At the DFT-r2SCAN level, CsRbHfCl2I4 (space group Cm) shows an average bond length from Rb to its 11 closest atoms of 3.968 angstrom and an average bond length from Cs to its 11 closest atoms of 3.973 angstrom.
At the LAK level, tetragonal Zr2TaRh (space group P4/mmm) shows a D(E) averaged from about 0.2 eV below to about 0.2 eV above EF of 0.725 states/eV per atom and a mean Fermi velocity ⟨vF⟩ of 4.351 10⁵ m/s.
At the DFT-r2SCAN level, tetragonal MnOsAl (space group P4/nmm) (-1% uniaxial strain parallel to [100]) shows a lowest zone-center optical phonon frequency (negative if imaginary) of 128.6 cm^-1.
According to HISS+SOC, monoclinic Au2SiS3 (space group Cc) has an average volume per atom of 23.0 Å³/atom.
According to DFT-r2SCAN, Hf2RuTiO8 (space group Cmmm) (on the lattice of Hf2ZrTiO8) has a magnetic moment per atom of 0.17 μB per atom.
According to MACE-MPA-0 (machine-learned potential), Li2ScGaSe4 (space group I-4) has a shear modulus (VRH average) of 12.87 GPa, a modulus of elasticity (Hill average) of 33.62 GPa, a stiffness matrix element C11 of 38.58 GPa, a stiffness matrix element C12 of 19.89 GPa, a stiffness matrix element C13 of 25.49 GPa and a stiffness matrix element C33 of 44.58 GPa.
According to MACE-MPA-0 (machine-learned potential), tetragonal SrCuO2 (space group P4/mmm) (at the lattice parameters of CaCuO2) has a lowest zone-center optical phonon frequency (negative if imaginary) of 156.5 cm^-1.
At the DD-RSH-CAM level, Al6Si5 (space group R-3c) (-0.8% biaxial strain in the (0001) plane) shows a calculated energy band gap of 0.67 eV.
At the SevenNet-0 (machine-learned potential) level, tetragonal Sc2TiGaO (space group P4/mmm) (remark: doubtful: it relaxed to a cell whose proportions differ from the given one's by over 8%) shows a stiffness matrix element C44 of 40.99 GPa, a Poisson's ratio (Voigt–Reuss–Hill average) of 0.270, a vL (polycrystal) of 5.957 km/s, a polycrystalline transverse sound velocity of 3.342 km/s and a θD^el of 441.3 K.
At the DFT-HSE06 level, tetragonal Al4C2SSe (space group I-4) (+3.6% shear deformation between [100] and [001]) shows a calculated smallest valence-to-conduction band gap at the same k-point of 2.208 eV.
According to DFT-r2SCAN, Zr2Co2BiSb (space group P-4m2) (1 + 1 superlattice) has an average volume per atom of 19.1 Å³/atom.
At the BLYP level, orthorhombic Ba2Au3Ga (space group Pmm2) shows an average volume per atom of 30.3 Å³/atom.
At the Hartree-Fock level, rhombohedral MgCd4S2Se3 (space group R3m) (-3% uniaxial strain parallel to [0001]) shows an average volume per atom of 28.5 Å³/atom.
According to DFT-PBEsol, Cs2LiAlCl6 (space group Fm-3m) (+1.5% biaxial strain in the (111) plane) has an average volume per atom of 25.4 Å³/atom.
According to DFT-HSE06, In6WO12 (space group R-3) (+3% biaxial strain in the (0001) plane, other dimensions held) has a calculated energy band gap of 3.13 eV.
At the DFT-HSE06 level, orthorhombic V5Pd (space group Cmmm) shows an average volume per atom of 13.2 Å³/atom.
At the B1WC level, triclinic HgGaBr4 (space group P-1) (P = 3 GPa) shows a calculated smallest valence-to-conduction band gap at the same k-point of 3.429 eV.
According to DFT (LDA), trigonal Mo4S3SeTe4 (space group P3m1) (remark: doubtful: it includes the strain energy of another functional's geometry) has an E_form of -0.59 eV/atom.
At the MS1 level, rhombohedral Sc4S (space group R-3m) shows an average volume per atom of 23.2 Å³/atom.
At the optPBE-vdW level, rhombohedral graphite (C) (space group R-3m) shows an average volume per atom of 9.0 Å³/atom. In the lab, it shows a volume of 8.74 Å³/atom (diffraction).
At the DFT-r2SCAN level, tetragonal Mg4ZnGa (space group I422) shows a calculated energy band gap of 0.00 eV.
At the DFT-r2SCAN level, monoclinic ordered ZrTe0.75S0.25 (space group Pm) shows an E_form of -1.14 eV/atom.
According to DFT-r2SCAN, beta-ZrSi (space group Cmcm) (+2% biaxial strain in the (010) plane) has a longest Si–neighbour distance in the first coordination sphere of 2.914 angstrom and a perpendicular strain ε⊥ along the (010) normal of -0.801 %.
According to DFT-r2SCAN, tetragonal Ga3Al2N2Sb3 (space group I-4m2) has a calculated energy band gap of 0.00 eV.